DFT results

## cubic CuNi<sub>7</sub> [Fm-3m, cubic]
r2SCAN results
elastic constant C44: 138.7 GPa
largest spin moment on one atom: 0.718 μB
Poisson's ratio (Hill average): 0.302
longitudinal speed of sound in a polycrystal: 6.063 km/s
transverse speed of sound in a polycrystal: 3.228 km/s
elastic Debye temperature: 488.5 K

## hexagonal Zr<sub>3</sub>WN<sub>4</sub> [P-6m2, hexagonal]
PET-OMAD-S (machine-learned potential) results
elastic constant C44: 138.2 GPa
Poisson's ratio (Hill average): 0.270
longitudinal speed of sound in a polycrystal: 6.833 km/s
transverse speed of sound in a polycrystal: 3.835 km/s
elastic Debye temperature: 567.5 K

## tetragonal Ba<sub>2</sub>ZrNbO<sub>6</sub> [P4/mmm, tetragonal]
SevenNet-0 (machine-learned potential) results
elastic constant C44: 64.66 GPa
Poisson's ratio (Hill average): 0.287
longitudinal speed of sound in a polycrystal: 6.372 km/s
transverse speed of sound in a polycrystal: 3.481 km/s
elastic Debye temperature: 469.4 K

## trigonal Cd<sub>6</sub>Se<sub>5</sub>Te [P3m1, trigonal]
Stillinger-Weber (force field) results
elastic constant C44: 26.42 GPa
Poisson's ratio (Hill average): 0.266
longitudinal speed of sound in a polycrystal: 3.905 km/s
transverse speed of sound in a polycrystal: 2.206 km/s
elastic Debye temperature: 238.7 K

## trigonal TiMo<sub>3</sub>CN<sub>3</sub> [P3m1, trigonal]
PET-OMAD-S (machine-learned potential) results
elastic constant C44: 200.0 GPa
Poisson's ratio (Hill average): 0.243
longitudinal speed of sound in a polycrystal: 8.399 km/s
transverse speed of sound in a polycrystal: 4.891 km/s
elastic Debye temperature: 754.2 K

## tetragonal Sr<sub>2</sub>TiFeO<sub>6</sub> [P4/mmm, tetragonal]
PET-OMat-S (machine-learned potential) results
elastic constant C44: 98.37 GPa
Poisson's ratio (Hill average): 0.225
longitudinal speed of sound in a polycrystal: 7.176 km/s
transverse speed of sound in a polycrystal: 4.276 km/s
elastic Debye temperature: 613.6 K

## Cu
PBE results
elastic constant C44: 90.79 GPa
Poisson's ratio (Hill average): 0.327
longitudinal speed of sound in a polycrystal: 5.099 km/s
transverse speed of sound in a polycrystal: 2.584 km/s
elastic Debye temperature: 378.0 K
expt.: C44 75.5 GPa (fcc, single crystal, 298 K), Poisson's ratio 0.35 (298 K), longitudinal speed of sound 4.76 km/s (polycrystal, 295 K), transverse speed of sound 2.33 km/s (annealed), Debye temperature 345 K (calorimetric)

## Co2PdPtCu4 [P4mm]
EAM (force field) results
elastic constant C44: 76.91 GPa
Poisson's ratio (Hill average): 0.343
longitudinal speed of sound in a polycrystal: 4.185 km/s
transverse speed of sound in a polycrystal: 2.044 km/s
elastic Debye temperature: 295.5 K

## cubic InMo<sub>3</sub> [Fm-3m, cubic]
PBEsol results
elastic constant C44: 88.49 GPa
Poisson's ratio (Hill average): 0.413

## hexagonal TaNb<sub>4</sub>CN<sub>4</sub> [P-6m2, hexagonal]
PET-OMAD-S (machine-learned potential) results
elastic constant C44: 164.9 GPa

## Ta2VN3 [R32]
LDA results
elastic constant C44: 264.6 GPa
Poisson's ratio (Hill average): 0.222
longitudinal speed of sound in a polycrystal: 7.466 km/s
transverse speed of sound in a polycrystal: 4.465 km/s
elastic Debye temperature: 688.4 K

## tetragonal HfZr<sub>4</sub>Se<sub>10</sub> [I4/m, tetragonal]
SevenNet-0 (machine-learned potential) results
elastic constant C44: 11.69 GPa

## tetragonal Sn<sub>2</sub>ZrPbO<sub>6</sub> [P4/mmm, tetragonal]
SevenNet-l3i5 (machine-learned potential) results
elastic constant C44: 38.81 GPa

## CdZn3S3Se [R3m]
Stillinger-Weber (force field) results
elastic constant C44: 34.35 GPa
Poisson's ratio (Hill average): 0.304
longitudinal speed of sound in a polycrystal: 5.352 km/s
transverse speed of sound in a polycrystal: 2.839 km/s
elastic Debye temperature: 337.9 K

## Co2PdNi [P-6m2]
EAM (force field) results
elastic constant C44: 56.27 GPa
Poisson's ratio (Hill average): 0.343
longitudinal speed of sound in a polycrystal: 5.130 km/s
transverse speed of sound in a polycrystal: 2.509 km/s
elastic Debye temperature: 364.6 K

## t-Te
LDA results
remark: doubtful
elastic constant C44: 49.86 GPa
Poisson's ratio (Hill average): 0.243
longitudinal speed of sound in a polycrystal: 3.352 km/s
transverse speed of sound in a polycrystal: 1.953 km/s
elastic Debye temperature: 204.4 K
expt.: C44 30.94 GPa (trigonal, single crystal, 298 K), Poisson's ratio 0.33 (hexagonal), longitudinal speed of sound 2610 m/s, transverse speed of sound 1.41 km/s (polycrystal, 98% dense, ultrasonic pulse-echo), Debye temperature 153 K (low-temperature value)

## CV2 [P-3m1]
PET-MAD-S 1.6 (machine-learned potential) results
elastic constant C44: 64.06 GPa
Poisson's ratio (Hill average): 0.268
longitudinal speed of sound in a polycrystal: 7.933 km/s
transverse speed of sound in a polycrystal: 4.465 km/s
elastic Debye temperature: 670.2 K
expt.: VC0.5 (alloy, orthorhombic, Pbcn): Debye temperature 490 K (calorimetric)

## ZrSe2 [P-3m1]
PBE+D3(BJ) results
elastic constant C44: 15.21 GPa
Poisson's ratio (Hill average): 0.200

## tetragonal Tl<sub>2</sub>TaNbO<sub>6</sub> [P4/mmm, tetragonal]
MACE-MPA-0+D3(BJ) (machine-learned potential) results
elastic constant C44: 77.41 GPa

## VNbC2 [P-6m2]
SevenNet-l3i5 (machine-learned potential) results
elastic constant C44: 74.45 GPa
Poisson's ratio (Hill average): 0.373

## trigonal ZnSiPAs [P3m1, trigonal]
PET-OMAD-S (machine-learned potential) results
elastic constant C44: 32.47 GPa

## Fe3Co4Ni2Si3 [P-3m1]
MACE-MPA-0 (machine-learned potential) results
elastic constant C44: 47.33 GPa
Poisson's ratio (Hill average): 0.392
longitudinal speed of sound in a polycrystal: 6.112 km/s
transverse speed of sound in a polycrystal: 2.579 km/s
elastic Debye temperature: 388.5 K

## tetragonal CsSnClI<sub>2</sub> [P4/mmm, tetragonal]
MACE-MPA-0 (machine-learned potential) results
elastic constant C44: 5.81 GPa

## rhombohedral PtNi<sub>4</sub>Si<sub>10</sub> [R-3m, rhombohedral]
SevenNet-0 (machine-learned potential) results
elastic constant C44: 15.75 GPa